Within HSE06@PBE, the (010) surface of GeSnO4 [Cmmm] (13.1 Å film) is found to have a valence band maximum below the vacuum level of 8.79 eV. Within HSEsol, the Hg₂ZnTe₃(010) surface [#44] (slab thickness = 13.8 Å) is found to have a valence band maximum below the vacuum level of 5.47 eV. rock-salt HfN [Fm-3m] was studied in PBE, where its lattice constant a equals 4.542 Å. As measured, it has a = 4.52 Å (experimental value quoted from Structure Reports). Within TPSS, Pd₄Ni₂SnGe₂ [#6] (remark: doubtful: it includes the strain energy of another functional's geometry) is found to have a ΔE_f of -0.47 eV per atom.